Simulation summary

TaNbP2 [Imm2, #44] was studied in r2SCAN meta-GGA (remark: doubtful), where its shear modulus (Hill average) equals 112.0 GPa, its Young's modulus (Hill average) equals 284.0 GPa, its Poisson's ratio (Hill average) equals 0.268, its longitudinal speed of sound in a polycrystal equals 6.338 km/s, its transverse speed of sound in a polycrystal equals 3.569 km/s and its elastic Debye temperature equals 470.6 K. When GaN (P63mc) is measured, the volume is 11.52 Å³/atom (diffraction). zinc-blende GaN [F-43m] was studied in r2SCAN meta-GGA, where its volume equals 11.4 Å³ per atom. Within HSE06@PBE, cristobalite-type BAsO4 [I-4] (-1.5% biaxial strain in the (001) plane) is found to have a computed smallest direct gap of 6.720 eV. Within r2SCAN meta-GGA, Hg4CdSeTe4 [I-4, #82] is found to have a volume of 34.3 Å³ per atom. Within DFT-LDA, Mn2Fe2Ni [Fmm2] (remark: doubtful: it includes the strain energy of another functional's geometry) is found to have a formation energy of 0.14 eV per atom. In8SeSTe6 [Cmm2] (+1% uniaxial strain along [001]) was studied in GGA-PBE (remark: doubtful: the gap is so narrow that the bands may be crossed or inverted), where its computed band gap equals 0.07 eV. Within GGA-PBE, CoNi2Al6 [P-3m1] is found to have a formation energy of -0.40 eV per atom. Ru2RhNiAl4 [R-3m, #166] (-3% uniaxial strain along [0001]) was studied in GGA-PBE, where its density of states within about 0.2 eV of the Fermi level equals 0.190 states/eV per atom, its energy relative to the unstrained cell equals 12.15 meV/atom and its uniaxial stress, positive in tension equals -10.35 GPa. Co2Ni2SiGe [P-6m2, #187] (at 8 GPa) was studied in GGA-PBE, where its volume equals 10.9 Å³ per atom. Cs2LiFeF6 [P-3m1, #164] (on the lattice of Rb2LiFeF6) was studied in r2SCAN meta-GGA, where its largest spin moment on one atom equals 4.230 μB. Within HSE06@PBE, elpasolite Cs2LiLaCl6 [Fm-3m, #225] (at 1 GPa) (remark: doubtful: the result may have an error that comes from the set-up or the analysis) is found to have a computed band gap of 8.34 eV. Cd2SSe [R-3m, #166] was studied in GGA-PBEsol (remark: doubtful), where its density of states within about 0.2 eV of the Fermi level equals 0.124 states/eV per atom.